First-principles data

AsP3 (#8), isolated sheet, layer count 4 | r2SCAN+D3(BJ) (remark: doubtful) | ionisation energy 5.56 eV
α-LiMgN (#216), (110) slab, t_film = 7.0 Å | HSE06 | calculated energy gap 2.25 eV [experiment: bulk LiMgN (alloy, Fm-3m): band gap = 3.3 eV]
Ca9Sn3O2 (calcium tin oxide) (#164), Mg substitutional on Ca (Mg_Ca) (14-fold site), substitution level 1/18 | CAM-B3LYP+SOC | calculated largest gap near E_F 2.632 eV | calculated E_gap (HOMO-LUMO) 2.632 eV
CoPt3 intermetallic (#47), (110) slab, t_film = 6.6 Å | vdW-DF | work function Φ 5.38 eV
Pd3In intermetallic (#194), (0001) slab, t_film = 15.9 Å | MS-PBEl | work function Φ 4.68 eV
ZrRh3Ge2 (P63/mmc), (10-10) surface, 3.7 Å film | vdW-DF3-opt1 | D(E) averaged from about 0.2 eV below to about 0.2 eV above E_F 0.729 states/eV per atom
Ag2Cu3 intermetallic (#166), (10-11) slab, t_film = 4.7 Å | PET-OMat-S (machine-learned potential) | specific surface energy 1.10 J/m^2
InYAl2N4 (indium yttrium aluminum nitride) (#156), neutral native In interstitial (In_i), +3% biaxial epitaxial strain on (0001) (ordered-phase indexing), 32-atom simulation cell, elemental phases as reference | PBEsol | formation energy 4.03 eV
Hf3ZrS2Se6 (#6) | PET-MAD-S 1.6+D3(BJ) (machine-learned potential) | E_form -1.64 eV per atom
NaSe (P63/mmc), (11-20) surface, 11.6 Å film | HISS | calculated min. direct gap 1.957 eV
Ti4Nb3Pd intermetallic (#47), neutral antisite Ti on the Nb sublattice (Ti_Nb) (8-fold site), 32-atom simulation cell, with respect to the elemental phases | HSE06 (remark: doubtful: it includes the strain energy of another functional's geometry) | formation energy -0.30 eV
YPt2Ni3 intermetallic (#191), Lu substitutional on Y (Lu_Y), substitution level 1/6 | PBEsol | D(E) averaged from about 0.4 eV below to about 0.4 eV above E_F 1.059 states/eV per atom
Ti2NbCN2 (#107), neutral N monovacancy (V_N) (next to 4 Nb and 2 Ti), 54-atom simulation cell, with respect to the elemental phases | r2SCAN+rVV10 | formation energy 2.58 eV
GaAlNP (#115), Pb substitutional on Al (Pb_Al), substitution level 1/8 | TM (remark: doubtful: it includes the strain energy of another functional's geometry) | substitution energy E_sub 3.06 eV
Pd5AuAl6 intermetallic (#10), neutral antisite Au on the Pd sublattice (Au_Pd) (site 2 of 3), calculated in a cell of 24 atoms | HSE06 | D(E) averaged from about 0.4 eV below to about 0.4 eV above E_F 0.204 states/eV per atom
Sr2Mg2GaSn intermetallic (#11) | HSE06 | D(E) averaged from about 0.4 eV below to about 0.4 eV above E_F 0.364 states/eV per atom